Computed values

We ran GGA-PBE on Ti3Pd3GeSi2 (P-62m) (under biaxial strain of -2.4% in the (0001) plane) and found that its volume is 15.0 Å³/atom.
Measurements on Ni (Fm-3m) find a volume of 10.94 Å³/atom (293 K, diffraction). We ran PET-OMat-S (machine-learned potential) on nickel (Ni) (P6_3/mmc) (initial symmetry P63/mmc) and found that its volume is 10.8 Å³/atom.
When cadmium germanium arsenide (CdGeAs2) (Amm2) (under biaxial strain of -2% in the (001) plane) is calculated with SevenNet-0 (machine-learned potential), the volume is 26.5 Å³/atom.
In experiments on unstrained TlTaS3 (Pnma), the volume is 22.97 Å³/atom (diffraction). We ran GGA-PBEsol on TlTaS3 (Pnma) ([100] axis strained uniaxially by +2.25%) and found that its volume is 22.5 Å³/atom.